Computed values

## β-Mg₂Si
DFT (LDA) results
isotropic shear modulus μ (Hill approximation): 47.52 GPa
Hill-averaged Young's modulus: 112.5 GPa
elastic stiffness constant C11: 122.6 GPa
elastic stiffness constant C12: 27.76 GPa
elastic stiffness constant C44: 47.57 GPa
Voigt-Reuss-Hill Poisson ratio ν_VRH: 0.184
experiment: shear modulus = 47.6 GPa (Voigt average from measured stiffnesses), Young's modulus = 110 GPa (resonant ultrasound), C11 = 121 GPa, C12 = 22 GPa, C44 = 46.4 GPa (300 K), Poisson's ratio = 0.18

## bcc Ba
PET-OMAD-S (machine-learned potential) results
isotropic shear modulus μ (Hill approximation): 5.03 GPa
Hill-averaged Young's modulus: 11.92 GPa
elastic stiffness constant C11: 12.25 GPa
elastic stiffness constant C12: 3.33 GPa
elastic stiffness constant C44: 5.45 GPa
Voigt-Reuss-Hill Poisson ratio ν_VRH: 0.185
experiment: shear modulus = 4.86 GPa, Young's modulus = 13 GPa (bcc), C11 = 12.6 GPa (single crystal), C12 = 8 GPa (single crystal), C44 = 9.5 GPa (single crystal), Poisson's ratio = 0.28 (A2, 298 K)

## tetragonal MgZn₂SSe₂ in I-4m2, #119
PET-OMAD-S (machine-learned potential) results
isotropic shear modulus μ (Hill approximation): 22.38 GPa
Hill-averaged Young's modulus: 59.69 GPa
elastic stiffness constant C11: 99.50 GPa
elastic stiffness constant C12: 28.82 GPa
elastic stiffness constant C13: 49.85 GPa
elastic stiffness constant C33: 82.37 GPa

## HfSnTe4 in I-4
PET-OMAD-S (machine-learned potential) results
isotropic shear modulus μ (Hill approximation): 9.32 GPa
Hill-averaged Young's modulus: 22.89 GPa
elastic stiffness constant C11: 21.13 GPa
elastic stiffness constant C12: 6.11 GPa
elastic stiffness constant C13: 11.72 GPa
elastic stiffness constant C33: 29.73 GPa

## rhombohedral ordered HgSe₀.₅Te₀.₅ in R3m, #160
PET-OMAD-S (machine-learned potential) results
isotropic shear modulus μ (Hill approximation): 12.30 GPa
Hill-averaged Young's modulus: 33.79 GPa
elastic stiffness constant C11: 65.81 GPa
elastic stiffness constant C12: 35.04 GPa
elastic stiffness constant C13: 30.99 GPa
elastic stiffness constant C33: 73.75 GPa

## half-Heusler LiZnAs in F-43m, #216
PET-OMAD-S (machine-learned potential) results
isotropic shear modulus μ (Hill approximation): 41.48 GPa
Hill-averaged Young's modulus: 100.3 GPa
elastic stiffness constant C11: 103.3 GPa
elastic stiffness constant C12: 34.75 GPa
elastic stiffness constant C44: 47.11 GPa
Voigt-Reuss-Hill Poisson ratio ν_VRH: 0.210

## Ca2MoWO8 in I-4
PET-OMAD-S (machine-learned potential) results
isotropic shear modulus μ (Hill approximation): 33.27 GPa
Hill-averaged Young's modulus: 87.88 GPa
largest normal-mode wavenumber at the simulation cell's Brillouin-zone center: 895.9 cm^-1
alloy formation enthalpy from the I41/a parent compounds CaMoO₄ and CaWO₄: -0.025 meV atom⁻¹
Voigt-Reuss-Hill Poisson ratio ν_VRH: 0.321
polycrystalline P-wave velocity: 4.885 km s⁻¹

## rhombohedral Al4C3 in R-3m
DFT-PBEsol results
isotropic shear modulus μ (Hill approximation): 114.2 GPa
Hill-averaged Young's modulus: 278.6 GPa
elastic stiffness constant C11: 330.4 GPa
elastic stiffness constant C12: 120.2 GPa
elastic stiffness constant C13: 54.65 GPa